DFT results

Calculations on HfAg (P4/nmm) with r2SCAN+D4 yield a lattice constant a of 3.415 Å and a lattice constant c of 6.576 Å. With revPBE+D3, we obtain for wolframite-type InNbO₄ a bulk modulus of 164 GPa. Experiment gives it a bulk modulus of 179 GPa (powder, synchrotron X-ray diffraction under pressure). With PBEsol, we obtain for CuFeS2 (I-42d) a lattice constant a of 5.160 Å and a lattice constant c of 10.162 Å. Experimentally, it has a = 5.29, c = 10.422 Å (chalcopyrite, tetragonal, 300 K, powder neutron diffraction). With PBE, we obtain for BaHgSe₂ (No. 26) a formation energy of -1.18 eV per atom. Calculations on orthorhombic Ag₈SnSe₆ with HSE06 (remark: it relaxed far from the starting structure) yield a volume of 23.6 Å³ per atom. In the lab, it shows a volume of 22.80 Å³/atom (diffraction). With BLYP, we obtain for Mn₃Sn (No. 194) a bulk modulus of 82 GPa. In the lab, it shows a bulk modulus of 64.5 GPa (hexagonal kagome, antiferromagnetic, single crystal, 300 K, resonant ultrasound spectroscopy). With PBEsol, we obtain for long-period superstructure ε-Cu₃Sn a volume of 13.8 Å³ per atom. Measurements on it find a volume of 14.27 Å³/atom (293 K, diffraction). With HSE06+D3, we obtain for NaCl-type LaN a computed least direct gap of 0.52 eV. Calculations on La4Ni3O10 (Cmce) with RPBE yield a spin moment of Ni of 1.11 μB. Calculations on orthorhombic Ba₂YCu₃O₇ with BEEF-vdW yield a formation energy of -1.85 eV per atom. Experiment gives Ba2YCu3O7 (Pmmm) a formation enthalpy of -2660 kJ/mol (solution calorimetry). With BEEF-vdW, we obtain for corundum-type V2O3 (R-3c) a bulk modulus of 195 GPa. When it is measured, the bulk modulus is 167.82 GPa (α-Al2O3 type (trigonal), single crystal, 298 K, isothermal, Hill average, ultrasonic pulse). Calculations on CuCd(SeO₃)₂ (No. 14) (at the r²SCAN equilibrium geometry) with PBE0 yield a computed band gap of 4.80 eV. Calculations on AuCu3-type LuPt₃ with SCAN yield a formation energy of -1.19 eV per atom. With HSEsol, we obtain for CdI2-type MgI2 (P-3m1) a computed band gap of 4.51 eV. With B3LYP, we obtain for Pb₇O₄(BO₃)Br₃ (No. 15) (remark: it relaxed far from the starting structure) a volume of 24.2 Å³ per atom. When it is measured, the volume is 21.17 Å³/atom (293 K, diffraction). Calculations on Fe2Mo3O8 (P63mc) with MS2 yield a formation energy of -1.73 eV per atom. Calculations on CsLaP₄O₁₂ (No. 4) with HSE06 yield a formation energy of -2.60 eV per atom. With r2SCAN+D4, we obtain for Li2MoO4 (R-3) a lattice constant a of 14.250 Å and a lattice constant c of 9.507 Å. Experiment gives it a = 14.338, c = 9.588 Å. Calculations on EuZn2P2 (P-3m1) with AM05 yield a longitudinal speed of sound of 4.73 km/s, a transverse speed of sound of 2.74 km/s and a Debye temperature of 338 K. Calculations on filled skutterudite CeFe₄P₁₂ (No. 204) with rVV10 yield a spin moment of Ce of 0.00 μB. With PBE+D3, we obtain for Nb₄AlC₃ (No. 194) a bulk modulus of 231 GPa. With HSE06, we obtain for rock-salt AgBr (No. 225) a bulk modulus of 38 GPa. In experiments on it, the bulk modulus is 40.5 GPa. With PBE, we obtain for dolomite CaMg(CO₃)₂ a volume of 11.0 Å³ per atom. In the lab, it shows a volume of 10.71 Å³/atom (diffraction). Calculations on GdFeO3 (Pnma) with PBE+D3 (remark: in its own antiferromagnetic order) yield a magnetic moment of 0.00 μB per atom. As measured, it has a saturation moment per atom of 0.0098 μB (orthoferrite, in a saturating field, weak ferromagnetic moment of canted antiferromagnet).